First-principles data

We ran r2SCAN on orthorhombic cadmium diphosphide and found that its volume is 23.4 Å³/atom. In the lab, it shows a volume of 23.07 Å³/atom (diffraction).
When Ge2Si (P42/ncm) is calculated with r2SCAN, the volume is 22.6 Å³/atom.
When RhPS (Pbca) is calculated with r²SCAN+rVV10, the volume is 15.2 Å³/atom.
We ran HSE06+D3 on BeI2 (I41/acd) and found that its volume is 31.0 Å³/atom. Experiment gives it a volume of 33.01 Å³/atom (diffraction).
We ran r2SCAN on Hf5Ge3C (P63/mcm) and found that its volume is 17.0 Å³/atom.
We ran r2SCAN on ZrSnO4 (P-421m) and found that its volume is 12.5 Å³/atom.
We ran r2SCAN on ScLu2LaBa3O9 (I4mm) and found that its volume is 16.5 Å³/atom.
When SbS2 (P21/c) is calculated with r²SCAN+rVV10, the volume is 23.6 Å³/atom.
When the Mn-Co compound MnCo2 (I4/mmm) is calculated with r2SCAN, the volume is 11.8 Å³/atom.
When NiGa12O19 (nickel gallium oxide) (R-3) is calculated with r2SCAN, the volume is 10.4 Å³/atom.
When Ba3SrSi8 (barium strontium silicide) (P-4m2) is calculated with r2SCAN, the volume is 25.0 Å³/atom.
We ran B3LYP on Hg3SnO2F6 (R-3m) and found that its volume is 16.3 Å³/atom.